Simulation summary

With optB88-vdW, we obtain for B<sub>2</sub>MnV (space group Amm2, orthorhombic) a DOS within ~0.2 eV of E<sub>F</sub> of 0.700 states/eV per atom, a Fermi velocity averaged over the Fermi surface of 2.645 10⁵ m/s, a spin polarization near E<sub>F</sub> of 33.02 % and a largest on-site spin moment of 1.334 μB.
With PET-OMat-S (machine-learned potential), we obtain for Al<sub>4</sub>Cu<sub>15</sub> (space group P4/mmm, tetragonal) ((001) plane strained biaxially by +4.5%) an atomic volume of 12.8 Å³ per atom.
Calculations on Mo<sub>3</sub>S<sub>8</sub>W (space group Pmm2, orthorhombic) ((010) plane strained biaxially by +2.4%) with optB88-vdW yield an electron effective mass of 0.62 m₀.
Calculations on C<sub>4</sub>NbTa<sub>3</sub> (space group I4/mmm, tetragonal) (-0.75% uniaxial deformation along [100]) with optB88-vdW yield a DOS within ~0.2 eV of E<sub>F</sub> of 0.317 states/eV per atom.
Calculations on Y5Sb3 (space group P63/mcm) (+2% uniaxial strain along [1-100], other dimensions held) with LDA yield a calculated VBM–CBM gap of 0.00 eV.
With LDA, we obtain for cubic Br<sub>3</sub>CsPb an atomic volume of 38.7 Å³ per atom. Experiment gives Br3CsPb (Pm-3m) a volume of 40.45 Å³/atom (diffraction).
With PET-OMAD-S (machine-learned potential), we obtain for C<sub>6</sub>HfSi<sub>5</sub> (space group P3m1, trigonal) (remark: without LO-TO splitting) a highest-frequency Γ mode without LO–TO splitting of 903 1/cm.
Calculations on Li<sub>3</sub>O<sub>16</sub>Ti<sub>8</sub> (space group P-4m2, tetragonal) (+1.5% uniaxial deformation along [001]) with GFN1-xTB (tight binding) yield an atomic volume of 8.6 Å³ per atom.
With PBE, we obtain for CInSnV (space group P3m1, trigonal) (P = 1.5 GPa) a net magnetic moment μ of 0.11 μB per atom.
With PBE+U, we obtain for EuNb<sub>4</sub>O<sub>16</sub>Ta<sub>2</sub> (space group Amm2, orthorhombic) an atomic volume of 13.4 Å³ per atom.
With AM05, we obtain for rock salt CV (space group Fm-3m, cubic) a DOS within ~0.2 eV of E<sub>F</sub> of 0.534 states/eV per atom, a Fermi velocity averaged over the Fermi surface of 4.882 10⁵ m/s, an arithmetic mean of the Voigt and Reuss shear moduli of 230.9 GPa, a VRH Young's modulus of 562.0 GPa, a second-order elastic constant C<sub>11</sub> of 716.8 GPa and a second-order elastic constant C<sub>12</sub> of 138.4 GPa. Experimentally, CV (Fm-3m) has a shear modulus of 157 GPa (298 K) and a Young's modulus of 422 GPa.
With PBEsol, we obtain for hexagonal La2O3 (space group P-3m1) (-0.75% uniaxial strain along [1-100]) a length of lattice vector a of 3.887 Å, a lattice parameter c of 6.048 Å, a mass per unit volume of 6.795 g/cm³, an average distance from each atom to its closest neighbor of 2.409 Å, a minimum first-shell coordination distance d<sub>min</sub> of O of 2.345 Å and a maximum first-shell bond length around oxygen of 2.711 Å. Experimentally, unstrained La2O3 (P-3m1) has a = 3.93, c = 6.12 Å (powder X-ray diffraction). Experimentally, unstrained La2O3 (hexagonal, P-3m1) has a density of 6.51 g/cm³ (X-ray).
Calculations on GePd (space group P6<sub>3</sub>mc, hexagonal) (lattice parameters set to PbGe values) with PBEsol yield a lowest ω<sub>opt</sub>(Γ) (< 0 if imaginary) of -42.02 1/cm.
Calculations on GeSi (space group R-3m, rhombohedral) ((10-10) plane strained biaxially by +3%) with LAK yield a strain-induced change in total energy of 22.73 meV per atom and an average in-plane stress (σ<sub>xx</sub> + σ<sub>yy</sub>)/2 (tensile > 0) of 5.189 GPa.
With PBEsol, we obtain for N<sub>8</sub>TeWZn<sub>6</sub> (space group Pm, monoclinic) (+2.4% uniaxial deformation along [001]) a maximum first-shell bond length around nitrogen of 2.073 Å and a mean transverse strain ε<sub>trans</sub> of -0.701 %.
Calculations on Li<sub>2</sub>NbO<sub>6</sub>Ta (space group R-3, rhombohedral) with HSE06 yield a calculated VBM–CBM gap of 4.12 eV.
Calculations on Ag<sub>3</sub>Cu<sub>3</sub>Sn<sub>2</sub> (space group Amm2, orthorhombic) with PBE yield a maximum first-shell bond length around copper of 3.252 Å.
With PBEsol0, we obtain for Ge<sub>4</sub>SSe<sub>3</sub> (space group Pm, monoclinic) (+1% uniaxial deformation along [100]) a calculated VBM–CBM gap of 2.11 eV. In experiments on GeS0.25Se0.75 (alloy, Pnma), the band gap is 1.27 eV (nanostructure, diffuse reflectance).
Calculations on 4H-Ag with PBEsol (remark: doubtful) yield a Fermi velocity averaged over the Fermi surface of 13.53 10⁵ m/s.
Calculations on LuNi2B2C (space group I4/mmm) (-0.5% biaxial strain in the (110) plane) with PBE yield an atomic volume of 10.5 Å³ per atom.
With SCAN, we obtain for AlAsAuI (space group R3m, rhombohedral) an atomic volume of 27.3 Å³ per atom.
With LDA, we obtain for K6BiAs (space group P4/mmm) a calculated VBM–CBM gap of 0.48 eV.
With PBE, we obtain for AsBiN<sub>2</sub>Sr<sub>6</sub> (space group Fm-3m, cubic) (lattice parameters set to Sr<sub>6</sub>N<sub>2</sub>BiSb values) a Poisson's ratio (Voigt–Reuss–Hill average) of 0.161, an aggregate compressional wave velocity V<sub>P</sub> of 4.269 km/s, a transverse elastic wave velocity in the polycrystal of 2.714 km/s and an elastic-constant Debye temperature T<sub>D</sub> of 290.1 K.
With rSCAN, we obtain for scheelite LuO<sub>4</sub>V (remark: doubtful: it includes the strain energy of another functional's geometry) a formation energy per atom of -3.25 eV/atom.
Calculations on MnNiTe<sub>2</sub> (space group P-3m1, trigonal) with PBEsol yield a formation energy per atom of -0.13 eV/atom.
Calculations on C (space group Fd-3m) with PBEsol yield an arithmetic mean of the Voigt and Reuss shear moduli of 527.5 GPa, a VRH Young's modulus of 1139 GPa, a second-order elastic constant C<sub>11</sub> of 1071 GPa, a second-order elastic constant C<sub>12</sub> of 141.1 GPa and a second-order elastic constant C<sub>44</sub> of 573.8 GPa. In experiments on it, the shear modulus is 535 GPa (diamond), the Young's modulus is 1000 GPa (diamond, 298 K), the C11 is 1079 GPa (cubic, single crystal), the C12 is 125 GPa (cubic, single crystal) and the C44 is 578 GPa (single crystal, 300 K).
With GFN1-xTB (tight binding), we obtain for Nb<sub>7</sub>V (space group P2/m, monoclinic) an atomic volume of 17.6 Å³ per atom.
With PBEsol, we obtain for In<sub>4</sub>PSb<sub>3</sub> (space group P3m1, trigonal) an atomic volume of 32.2 Å³ per atom.
Calculations on AlBBaF<sub>2</sub>O<sub>3</sub> (space group P-62c, hexagonal) ((0001) plane strained biaxially by -1.5%) with PBEsol (remark: doubtful) yield a hole effective mass m<sub>h</sub>* harmonically averaged over directions of 3.737 m₀.
With r2SCAN, we obtain for Hf<sub>2</sub>Mg<sub>3</sub>O<sub>7</sub> (space group Cmc2<sub>1</sub>, orthorhombic) an atomic volume of 11.2 Å³ per atom.
Calculations on Al<sub>2</sub>As<sub>3</sub>Ga (space group I-4m2, tetragonal) ((001) plane strained biaxially by +2%) with HSE06@PBE yield a calculated E<sub>g</sub> (direct) of 1.478 eV.
Calculations on Al<sub>3</sub>GaO<sub>6</sub> (space group Cm, monoclinic) ((100) plane strained biaxially by -2%) with PBE yield a maximum first-shell bond length around gallium of 2.080 Å and a (100) out-of-plane strain of 2.235 %.